Simulation summary

At the HSE06 level, AgHg2GaS4 in I-42m shows a computed direct band gap of 1.19 eV.
According to r2SCAN+U, V(PO4)(OH) in P-1 has a computed direct band gap of 1.24 eV.
According to HSE06+D3, Bi3In5Se12 in Ia-3d has a computed direct band gap of 2.05 eV, a computed band gap in the presence of spin-orbit coupling of 1.54 eV, a ρ of 6.64 g/cm^3 and an energy relative to competing phases of 84 meV atom⁻¹.
According to HSE06, Ba2CePtO6 in Fm-3m has a computed direct band gap of 3.23 eV.
According to HSE06, CaFe2O4-type strontium yttrium oxide has a computed direct band gap of 5.33 eV, a computed band gap in the presence of spin-orbit coupling of 5.33 eV, a ρ of 5.36 g/cm^3 and an energy relative to competing phases of 1 meV atom⁻¹. As measured, it has a band gap of 6.1 eV (vacuum-ultraviolet reflectance) and a density of 5.28 g/cm³ (polycrystal, 298 K, 98.8% dense, geometric measurement).
At the r²SCAN level, Sr3PuO6 in R-3 shows a computed direct band gap of 0.96 eV.
According to r²SCAN, CaHgO2 in R-3m has a computed direct band gap of 3.33 eV.
According to HSE06+D3, Bi4SnS7 in P-3m1 has a computed direct band gap of 0.95 eV, a ρ of 6.65 g/cm^3 and an energy relative to competing phases of 57 meV atom⁻¹.